GGA-PBEsol run on trititanium aluminide (Ti3Al) (P63/mmc) finished: volume = 16 Å³ per atom [experiment: volume 16.72 Å³/atom (300 K, diffraction)]
rVV10 run on Ge1 Mg1 Se2 (P63mc) finished: volume = 27 Å³ per atom
r²SCAN run on Ge4 Mg2 S3 Se3 (Cm) finished: volume = 21 Å³ per atom
rev-vdW-DF2 run on Li2 S2 Se2 Si1 Zn1 (C2) finished: volume = 21 Å³ per atom
r²SCAN run on Ca4H6BrCl (C2/m), -0.75% biaxial strain in the (010) plane finished: volume = 14 Å³ per atom
r²SCAN-L run on palladium boride Pd2B (Pnnm), (100) plane strained biaxially by -1.2% finished: volume = 13 Å³ per atom [experiment: unstrained Pd2B (Pnnm): volume 12.47 Å³/atom (diffraction)]
r²SCAN run on gallium indium arsenide GaInAs2 (R-3m) finished: volume = 21 Å³ per atom
r²SCAN run on Ta2ZnAl (Amm2) finished: volume = 16 Å³ per atom
GGA-PBEsol run on francium rubidium sulfide FrRbS4 (C2/m) finished: volume = 29 Å³ per atom
r²SCAN run on calcium gold antimonide CaAuSb (P63mc) finished: volume = 25 Å³ per atom [experiment: CaAuSb (P63/mmc): volume 23.85 Å³/atom (diffraction)]
DFT-LDA run on Mg5 S1 Te4 (Imm2) finished: volume = 30 Å³ per atom
r²SCAN run on Hg3MgSe4 (R3m) finished: volume = 29 Å³ per atom
DFT-LDA run on calcium rhodium phosphide CaRh4P3 (P4/mmm) finished: volume = 14 Å³ per atom
HSE run on Cu2Zn3 intermetallic (R-3m) finished: volume = 13 Å³ per atom
r²SCAN-L run on NbRuPtAl intermetallic (I-4m2) finished: volume = 15 Å³ per atom
HSEsol run on Ta4CuAg3Al4 intermetallic (P2/m) finished: volume = 15 Å³ per atom
MS-B86bl run on TaRh intermetallic (P4/mmm) finished: volume = 16 Å³ per atom
PBEsol+U run on Cd1 Mg3 Se3 Te1 (R3m) finished: volume = 28 Å³ per atom
r²SCAN run on BaCuSn3 intermetallic (I4mm) finished: volume = 27 Å³ per atom
PET-OMat-S (machine-learned potential) run on scandium hafnium nitride Sc2HfN2 (Immm) finished: volume = 14 Å³ per atom
r²SCAN-L run on Ru2Cu (P63/mmc) finished: volume = 13 Å³ per atom
optB88-vdW run on Ca2IrPt3 intermetallic (R-3m) finished: volume = 19 Å³ per atom
DFT-LDA run on SrMn2Sn2 intermetallic (I4/mmm) finished: volume = 22 Å³ per atom
MACE-MPA-0 (machine-learned potential) run on NiAs-type IrSn, (11-20) plane strained biaxially by +1% finished: volume = 20 Å³ per atom [experiment: unstrained IrSn (P63/mmc): volume 19.05 Å³/atom (diffraction)]
GGA-PBEsol run on Mo2 P1 Si1 (Pmn21) finished: volume = 14 Å³ per atom
HSE run on magnesium metastannate (MgSnO3) (P21/m), uniaxial strain ∥ [010]: -2.4% finished: volume = 13 Å³ per atom
WC run on AuSn intermetallic (I4/mmm) finished: volume = 23 Å³ per atom [experiment: AuSn (P63/mmc): volume 22.35 Å³/atom (diffraction)]
optB88-vdW run on Rb2TeBr4 (I4/mmm) finished: volume = 38 Å³ per atom
PET-OMat-S (machine-learned potential) run on SiTe2 (I-42d), -1.6% uniaxial strain along [001] finished: volume = 36 Å³ per atom
SOGGA11 run on As1 Ga4 P3 (P-43m) finished: volume = 21 Å³ per atom
r²SCAN run on cesium yttrium telluride CsYTe2 (P63/mmc) finished: volume = 40 Å³ per atom
r²SCAN run on Sc2Au3Ag intermetallic (P4mm) finished: volume = 18 Å³ per atom